[CHGNet 0.3.0 (machine-learned potential)] ferroelectric lithium metatantalate: V/N = 11 A^3/atom [experimental value: volume 10.57 Å³/atom (293 K, diffraction)]
[PBE] monoclinic Ti3VO8 (Cm): V/N = 12 A^3/atom